First-principles data

crystal; space group; case; experimental value; method; remark; result
CuCa4; Cc; Ag substituting for Cu (Ag_Cu), substituted fraction x = 1/6; -; r2SCAN; -; D(E) averaged from about 0.4 eV below to about 0.4 eV above EF 0.874 states/eV per atom
SnCa4P; P4/mmm; -; -; rev-vdW-DF2; -; D(E) averaged from about 0.4 eV below to about 0.4 eV above EF 0.386 states/eV per atom
MnGe2; I4/mcm; (100) surface, 11.7 Å film; -; optB86b-vdW; doubtful: it includes the strain energy of another functional's geometry; γ_surf 1.97 J/m2
MgTe; R-3m; free-standing 2D crystal, 2 layers thick; -; r²SCAN+D3(BJ); -; conduction band minimum below the vacuum level 2.98 eV
AgNO3; P21212; -; AgNO3 (Pbca): volume 12.97 Å³/atom (diffraction); PBEsol; -; volume per atom 12.9 Å³/atom
Nb; -; substitutional Zn (Zn_Nb), substituted fraction x = 1/32; -; vdW-DF3-opt1; -; substitution energy -0.01 eV
FeSi; Pm-3m; -; FeSi (FeSi type, P213): formation enthalpy -19.2 kcal/mol; r2SCAN; doubtful; E_form -0.27 eV atom⁻¹
Ca3SrSe4; Imma; -; -; PBEsol; -; volume per atom 26.6 Å³/atom